Simulation summary

Task: estimate the DFT-HSE06 result for Ag₂HgSiSe₃S [Cm].
Answer: calculated lowest direct bandgap 1.28 eV and bandgap calculated with spin–orbit coupling (SOC) 1.20 eV

Q: What does DFT-r2SCAN give for ordered CoAs₀.₅P₁.₅ [P2₁]?
A: The net magnetic moment μ is 0.00 Bohr magnetons per atom.

Q: What does DFT-r2SCAN give for Cs₂RuIr₃SiAs₃ [P1] (remark: with spin-orbit coupling)?
A: The formation energy ΔEcp relative to the most competing phases is 43 meV atom⁻¹.

Q: What does DFT-PBEsol give for CsRu₄Ga₂Sb₂ [P4/mmm]?
A: The net magnetic moment μ is 0.00 Bohr magnetons per atom.

Task: estimate the RPBE result for the (101̄0) face of Fe₆GeAs [P6̄m2].
Answer: C adsorption energy (RPBE) 1.92 eV, O adsorption energy (RPBE) -0.01 eV and RPBE adsorption energy difference E_ads(C) − E_ads(O) 1.93 eV

Task: estimate the r2SCAN+rVV10 result for NaLaTe₂ [R3̄m].
Answer: crystal density 5.07 g/cm³ and energy of cohesion 4.24 eV per atom

Task: estimate the DFT-r2SCAN result for Zn₇Ge(SH)₈Cl₈ [P1].
Answer: E_f -0.77 eV per atom

Q: What does r2SCAN+rVV10 give for Cs5YBi4Te10 [C2/m]?
A: The shear modulus is 16 GPa and the Young's modulus is 41 GPa.

Q: What does DFT-r2SCAN give for Co3Ni2Pt [C2]?
A: The net magnetic moment μ is 1.25 Bohr magnetons per atom.

Q: What does DFT-r2SCAN give for Zn₂PN₃ [Cmc2₁]?
A: The atomic volume is 10.4 A^3/atom.

Task: estimate the DFT-r2SCAN result for YZr₂N [P3̄m1].
Answer: atomic volume 19.8 A^3/atom

Task: estimate the DFT-r2SCAN result for Hf2Nb3Al2Si2 [Pnma].
Answer: bulk modulus B0 162 GPa

Task: estimate the DFT-r2SCAN result for Ag₃Sb [Pmmn].
Answer: atomic volume 19.5 A^3/atom
In experiments on Ag3Sb (Pmmn), the volume is 19.03 Å³/atom (diffraction).

Q: What does DFT-r2SCAN give for VO₂(B) [C2/m]?
A: The bulk modulus B0 is 172 GPa.
In experiments on VO2 (C2/m), the bulk modulus is 129.1 GPa (nanostructure, X-ray diffraction in a diamond anvil cell).

Q: What does r2SCAN+rVV10 give for KNa₃Ga₄Te₈ [P422]?
A: The crystal density is 5.02 g/cm³, the formation energy ΔEcp relative to the most competing phases is 4 meV atom⁻¹ and the energy of cohesion is 3.02 eV per atom.

Q: What does DFT-r2SCAN give for ScIn2Te4 [Cmmm]?
A: The crystal density is 5.82 g/cm³, the formation energy ΔEcp relative to the most competing phases is 78 meV atom⁻¹, the energy of cohesion is 3.30 eV per atom and the density of states at the Fermi level is 0.18 per eV per atom.